Simulation summary

According to HSE06+D3(BJ), Mg2SeI2 (space group P-3m1) (on the lattice of Mg2SeBr2) has a theoretical E_g of 3.1 eV.
According to r2SCAN, In2Al2PAs3 (space group P3m1) (-2.4% biaxial strain in the (10-10) plane) has an E(ε) − E(0) of 12.79 meV per atom and a direction-averaged in-plane stress σ_ip (positive for tension) of -3.493 GPa.
At the mBJ level, GaNbO4 (space group P2/c) (remark: doubtful) shows an average electron effective mass of 1.35 m_0.
At the PBEsol level, Nb2V3Al (space group R-3m) shows an in-plane ρλ product of 9.439 10⁻¹⁶ Ω m², a ρ_0λ along c of 10.55 10⁻¹⁶ Ω m², a ν_VRH of 0.328, a longitudinal sound velocity v_l (polycrystalline) of 6.383 km s⁻¹, a polycrystalline shear wave velocity of 3.228 km s⁻¹ and a θ_D from the mean sound velocity of 438.1 K.
According to PBEsol, NiSnF6 (space group R-3) (-1% uniaxial strain along [0001]) has a lowest zone-center optical phonon frequency (negative if imaginary) of 123.0 cm-1.
According to r2SCAN, LaLu3N2Se2F2 (space group Cm) (+1% biaxial strain in the (010) plane, other dimensions held) (remark: without LO-TO splitting) has a highest-frequency Γ mode without LO–TO splitting of 591 cm-1.
At the HSE06 level, Ca2Zn3Si (space group R-3m) shows a density of states N(E) averaged over approximately E_F ± 0.2 eV of 0.381 states/eV per atom.
According to PBEsol, HfSeH2 (space group I4mm) has a lowest zone-center optical phonon frequency (negative if imaginary) of 169.3 cm-1, an orientationally averaged electronic relative permittivity ε_r,∞ of 9.960 and a static refractive index n(0) averaged over directions of 3.156.
At the r2SCAN level, Na4ZnAs2 (space group R-3m) shows a volume per atom of 27 Å³/atom.
According to BEEF-vdW, hexagonal MnCoGe (space group P63/mmc) has a density of states N(E) averaged over approximately E_F ± 0.2 eV of 0.743 states/eV per atom, a spin polarisation in the vicinity of the Fermi level of -20.58 % and a largest local magnetic moment (spin contribution) of 2.861 Bohr magnetons. When it is measured, the ordered moment is 2.4 μB (hexagonal Ni2In-type, for Mn, NMR).
At the r2SCAN level, Ba2LuSbO6 (space group Fm-3m) shows a lowest zone-center optical phonon frequency (negative if imaginary) of 70.84 cm-1, an orientationally averaged electronic relative permittivity ε_r,∞ of 4.025, a static refractive index n(0) averaged over directions of 2.006 and a refractive index difference n_e − n_o of 0.000.
According to rVV10, HfZr3Se6Te2 (space group P3m1) (+1.5% biaxial strain in the (0001) plane, other dimensions held) has a lowest zone-center optical phonon frequency (negative if imaginary) of 14.78 cm-1.
At the HSE06 level, Co3GeAl2 (space group P4/mmm) (remark: without LO-TO splitting) shows a highest-frequency Γ mode without LO–TO splitting of 362 cm-1.
According to PBEsol+DMFT, MnFe2Ni (space group I4/mmm) (+1% biaxial strain in the (001) plane) has a max. long-lived d moment (PM state) of 1.630 Bohr magnetons, a maximum short-time (τ = 0) d-shell moment of 2.574 Bohr magnetons and a quasiparticle mass enhancement of 2.952.
According to r2SCAN, TaRhPtCu (space group F-43m) has a volume per atom of 15 Å³/atom.
At the HSE06 level, Co2RhAl (space group P4/mmm) shows an E_form of -0.6 eV atom⁻¹.
According to BLYP, WC-type HfS (space group P-6m2) (+1.2% biaxial strain in the (11-20) plane) has a volume per atom of 18 Å³/atom.
According to PBEsol, MoPt6Zn (space group P4/mmm) (remark: without LO-TO splitting) has a highest-frequency Γ mode without LO–TO splitting of 216 cm-1.
According to PBEsol, Mg3CdZn2Se6 (space group P3m1) has an average electron effective mass of 0.13 m_0.
According to MACE-MPA-0 (machine-learned potential), NaSrInF6 (space group P312) (at 10 GPa) has a volume per atom of 14 Å³/atom.
At the SCAN level, MoCrN (space group P4/nmm) shows a theoretical E_g of 0.0 eV.
At the r2SCAN level, ordered Ti0.5Hf0.5Ga0.5Al0.5 (space group Pmmm) (on the lattice of TiNbGaAl) shows a lowest zone-center optical phonon frequency (negative if imaginary) of 159.9 cm-1.
According to SCAN, YCuZnAl2 (space group I4mm) has a density of states N(E) averaged over approximately E_F ± 0.2 eV of 0.358 states/eV per atom.
According to HSEsol+SOC, B19 MoIr (space group Pmma) (+2% biaxial strain in the (001) plane, other dimensions held) has a density of states N(E) averaged over approximately E_F ± 0.2 eV of 0.533 states/eV per atom, an average v_F of 6.212 10⁵ m/s, an E(ε) − E(0) of 30.66 meV per atom and a direction-averaged in-plane stress σ_ip (positive for tension) of 16.38 GPa.